compound	symmetry	system	experiment	functional	remark	calculated band-gap energy [eV]
VAl	P-6m2, hexagonal	+1.5% (0001) biaxial strain	-	revPBE	-	0.00
1T-hafnium diselenide	P-3m1, trigonal	-	band gap 1.1 eV	GW (G0W0 from LDA)	-	0.73
NiSnO2Cl2	-	sheet, -0.75% uniaxial strain along a shortest lattice vector	-	LDA	-	0.00
W2Ti2Si3Ge	Pmm2	-2% biaxial strain in the (010) plane	-	revPBE	-	0.00
ordered InCl₀.₂₅I₀.₇₅	P3m1, trigonal	-	-	HSE06@PBE	-	0.51
GaAlPSb	R3m	-1.5% biaxial strain in the (10-10) plane	-	HSE06	doubtful: the step to a band edge, which was taken from another method's bands, may not hold here	0.83
Ba₃ZrTi₂O₉	Pmm2, orthorhombic	-	-	PBE	-	2.12
Ba₂ZrTiO₆	P4/mmm, tetragonal	-	Ba2ZrTiO6 (alloy, Pm-3m): band gap 3.3 eV (diffuse reflectance)	PBE	-	1.92